Computed values

According to HSE06@PBE, Nb substituting for Ta in AlTaO4 (I41md) (1 in 6) has a theoretical widest gap in the density of states around EF of 4.489 eV and a theoretical E_LUMO − E_HOMO of 4.489 eV.
According to HSE06@PBE, a neutral tin-on-germanium antisite (site 3 of 3) in Sn₂Si₃Ge₅ (Cm) (cell size N_atoms = 30) has a theoretical widest gap in the density of states around EF of 0.778 eV and a theoretical E_LUMO − E_HOMO of 0.778 eV.
According to vdW-DF-C09, ZnMg₂O₃ (P3̄m1) has a theoretical widest gap in the density of states around EF of 2.345 eV and a theoretical E_LUMO − E_HOMO of 2.345 eV.
According to DFT (LDA), GaInN₂ (R3m) has a theoretical widest gap in the density of states around EF of 0.241 eV and a theoretical E_LUMO − E_HOMO of 0.241 eV. Experimentally, In0.5Ga0.5N (alloy, wurtzite, P63mc) has a band gap of 1.75 eV (film, 295 K, optical absorption).
At the DFT-HSE06 level, TiHfPb₂O₆ (Cm) shows a theoretical widest gap in the density of states around EF of 3.627 eV and a theoretical E_LUMO − E_HOMO of 3.627 eV.
According to r²SCAN+D3(BJ), Ge₃N₄ (I4̄3d) has a theoretical widest gap in the density of states around EF of 2.396 eV and a theoretical E_LUMO − E_HOMO of 2.396 eV.
At the DFT-PBEsol level, a neutral native oxygen interstitial in Y₃LaO₆ (P3m1) (cell size N_atoms = 30) shows a theoretical widest gap in the density of states around EF of 3.793 eV and a theoretical E_LUMO − E_HOMO of 3.793 eV.
According to DFT-PBEsol, a neutral bismuth-on-antimony antisite in a sheet of BiSnSbTe₄ (cell size N_atoms = 28) has a theoretical widest gap in the density of states around EF of 0.694 eV and a theoretical E_LUMO − E_HOMO of 0.694 eV.
At the HSE06@PBE level, Sb substituting for Si in α-cristobalite SiO2 (P41212) (1 in 8) shows a theoretical widest gap in the density of states around EF of 3.286 eV, a theoretical E_LUMO − E_HOMO of 1.863 eV, a total spin moment per cell of 1 μB and a largest single-site spin moment (m_max) of 0.186 μB. In the lab, undoped SiO2 (phase not stated) shows a band gap of 9.0 eV (300 K).
At the HSE06@PBE level, YLaO₃ (C2/m) shows a theoretical widest gap in the density of states around EF of 5.589 eV and a theoretical E_LUMO − E_HOMO of 5.589 eV.
At the r²SCAN0 level, ZnMgO₂ (C2/m) shows a theoretical widest gap in the density of states around EF of 5.112 eV and a theoretical E_LUMO − E_HOMO of 5.112 eV. Experiment gives ZnMgO2 (alloy, P63mc) a band gap of 4.5 eV (film).
At the HSE06@PBE level, a neutral Se-on-Mg antisite in kieserite-type MgH2SeO5 (C2/c) (36-atom cell) (remark: doubtful) shows a theoretical widest gap in the density of states around EF of 3.021 eV.